First-principles data

| crystal | symmetry | system | theory | result | expt. |
|---|---|---|---|---|---|
| zinc-blende HgSe | F4̄3m | - | DFT-r2SCAN | formation energy per atom -0.3 eV atom⁻¹ | formation enthalpy -58.6 kJ/mol (sphalerite) |
| NbO | P6̄2m | - | DFT-PBE | volume per atom 12 A^3/atom | NbO (Pm-3m): volume 12.44 Å³/atom (diffraction) |
| Zr2SnSe6 | P-31m | - | optB88-vdW | volume per atom 26 A^3/atom | - |
| CuAcS₂ | Cmc2₁ | - | DFT-r2SCAN | net spin moment 0.0 μB/atom | - |
| YAcS3 | Pnma | - | r2SCAN+rVV10 | net spin moment 0.0 μB/atom | - |
| V₂CrLiO₆ | C2/c | - | DFT-PBE | formation energy per atom -2.2 eV atom⁻¹ | - |
| ThNi2 | P6/mmm | no spin | DFT-r2SCAN | calculated density 10.67 g cm⁻³; cohesive energy 5.45 eV atom⁻¹; density of states at the Fermi level 1.08 per eV per atom | - |
| IrTa₃B₆ | Amm2 | - | DFT-PBE | volume per atom 10 A^3/atom | - |
| monoclinic VO₂ | P2₁/c | - | r2SCANh | largest atom-resolved magnetic moment 0.76 μB; magnetization 0.00 T; magnetic energy difference ΔE = E_other − E_FM (lowest-energy other order) -2 meV per magnetic atom | - |
| baryte (BaSO₄) | - | - | DFT-HSE06 | calculated band gap E_g 8.1 eV | - |
| Ni₂Li₅F₁₂ | C2 | - | r2SCAN+U | formation energy per atom -2.5 eV atom⁻¹ | - |
| cubic perovskite CsMgCl3 | Pm-3m | - | r2SCAN0 | net spin moment 0.0 μB/atom | - |
| Fe₇P | Im3̄m | double counting: fixed, kelvin: 600 | PBEsol+DMFT at 600 K with a fixed double counting | percentage of magnetic-ion-derived states at the poorer edge of the DMFT gap E_g, reported as 0 if E_g is zero or set by a wide band 0.0 % | - |
| CoNaK₂I₆ | Fm3̄m | non-spin-polarized | DFT-r2SCAN | formation energy per atom -0.9 eV atom⁻¹ | - |
| CdCN2 | R3m | - | r2SCAN+rVV10 | net spin moment 0.0 μB/atom | - |
| Zr₃Ba₃O₆N₂ | C2/m | - | diffusion Monte Carlo on cohesion (with LDA's fixed nodes, against r2SCAN) | ΔE_coh (DMC − DFT) 0.00 eV atom⁻¹ | - |
| VMg₂Cl₆ | P3̄1m | - | r2SCAN+U+rVV10 | volume per atom 22 A^3/atom | - |
| Mg₃LuTlS₅ | P2/m | - | r2SCAN+rVV10 | shear elastic modulus 42 GPa; Young's modulus (Y) 103 GPa | - |
| MnBO₃ | C2/c | - | r2SCAN+U | formation energy per atom -2.3 eV atom⁻¹ | - |
| WCs₂Se₄ | I4₁/a | - | DFT-r2SCAN | formation energy per atom -1.0 eV atom⁻¹ | - |
| CoFe₃ZrP₂ | Pmn2₁ | - | DFT-r2SCAN | calculated density 7.13 g cm⁻³; cohesive energy 5.11 eV atom⁻¹; density of states at the Fermi level 0.51 per eV per atom | - |
| TlLuTa2O8 | C2 | - | DFT-r2SCAN | volume per atom 12 A^3/atom | - |
| FeSeBr₇ | Pc | - | r2SCAN+rVV10 | calculated density 3.84 g cm⁻³; E_hull (compound itself excluded from the hull) 1 meV per atom; cohesive energy 2.39 eV atom⁻¹ | - |
| Lu₄CaON₄ | I4/mmm | - | DFT-r2SCAN | net spin moment 0.0 μB/atom | - |
| WTe₂ | Pnma | - | r2SCAN+D4 | net spin moment 0.0 μB/atom | - |
| A15 AuV₃ | - | - | DFT-r2SCAN | formation energy per atom -0.1 eV atom⁻¹ | - |
| AgF₃ | C2/c | - | DFT-r2SCAN | formation energy per atom -1.2 eV atom⁻¹ | - |
| RhO₂H | R3m | - | DFT-r2SCAN | calculated band gap E_g 1.6 eV | - |
| inverse spinel Mn₂NiO₄ | Imma | - | DFT-r2SCAN | largest atom-resolved magnetic moment 3.77 μB; magnetization 0.96 T; magnetic energy difference ΔE = E_other − E_FM (lowest-energy other order) -80 meV per magnetic atom | Mn2NiO4 (Fd-3m): saturation moment per atom 0.0943 μB (cation distribution parameter y = 0.80) |
| FeAg₂O₄ | Pnma | - | DFT-r2SCAN | formation energy per atom -0.6 eV atom⁻¹ | - |
| I2O5 | Pc | - | r2SCAN+D4 | volume per atom 16 A^3/atom | - |
| lanthanum orthoferrite (FeLaO₃) | - | double counting: following, kelvin: 600 | PBEsol+DMFT at 600 K, paramagnetic | DMFT-calculated electronic gap of the paramagnet 2.9 eV; maximum persistent local magnetic moment along one axis in the paramagnetic state (DMFT) 4.6 μB; max. local √⟨m_z²⟩ (DMFT) 4.68 μB | - |